{"formula": "YSc4N5", "sg": "#71", "xc": "LAK", "atomic volume [Å³ per atom]": 12}
{"formula": "titanium monosilicide (TiSi)", "sg": "#65", "xc": "PBE", "atomic volume [Å³ per atom]": 15}
{"formula": "chalcopyrite magnesium silicon arsenide", "sg": "#122", "xc": "SevenNet-l3i5 (machine-learned potential)", "atomic volume [Å³ per atom]": 24}
{"formula": "GaAl2As2P", "sg": "Cm", "case": "+3.6% uniaxial strain along [100]", "xc": "r2SCAN+D3(BJ)", "atomic volume [Å³ per atom]": 22}
{"formula": "GaInPSb", "sg": "C2/m", "xc": "LDA", "atomic volume [Å³ per atom]": 21}
{"formula": "Rh2Sb", "sg": "#225", "xc": "PBEsol", "atomic volume [Å³ per atom]": 18, "experimental value": "Rh2Sb (Pnma): volume = 15.89 Å³/atom (diffraction)"}
{"formula": "ZrSi3C2Ge2", "sg": "Cmm2", "case": "at 5 GPa", "xc": "PBEsol", "atomic volume [Å³ per atom]": 15}
{"formula": "cubic cesium hexaiodozirconate", "xc": "MACE-MPA-0 (machine-learned potential)", "atomic volume [Å³ per atom]": 48}